| Compound | Symmetry | Case | Theory | Remark | Result | lab value |
|---|---|---|---|---|---|---|
| CdHgZnTe3 (010) surface | Imm2, #44 | 6.7 Å thin film | DFT (PBE) | - | calculated band gap 1.22 eV | - |
| o-HfO2 (100) surface | Pca21, #29 | 5.3 Å thin film | HSE06@PBE | - | calculated lowest direct bandgap 5.909 eV | bulk HfO2 (monoclinic, P21/c): smallest direct gap = 5.61 eV (powder, 300 K, diffuse reflectance) |
| Cd2SeTe | P-4m2 | - | DFT (LDA) | - | calculated width of the largest electronic gap close to EF 0.356 eV; calculated highest occupied to lowest unoccupied eigenvalue gap 0.356 eV | - |
| PbMgO2 | P4/nmm, #129 | - | DFT (PBE) | - | calculated lowest direct bandgap 1.851 eV | - |
| ordered BaI0.25Cl1.75 | Pm, #6 | neutral hydrogen in an interstitial position, 24 atoms/cell | PBE+D3 | doubtful: differences from other cells or methods may come from unequal k-meshes, smearings or other settings | maximum local spin moment 0.304 Bohr magnetons | - |
| ordered Sc0.75Al0.25N | C2/m, #12 | neutral scandium vacancy defect (site 2 of 3), 48 atoms per supercell, pure elements as reference | DFT (PBEsol) | - | E_f 9.22 eV | - |
| In4GaP2Sb3 | Cm, #8 | - | DFT (PBE) | - | length of lattice vector a 7.692 Å; unit-cell edge length b 4.441 Å; c lattice constant 18.34 Å | - |
| trigonal PtBi2 | P31m, #157 | - | WC | - | DOS within ~0.4 eV of EF 0.412 states/eV per atom | - |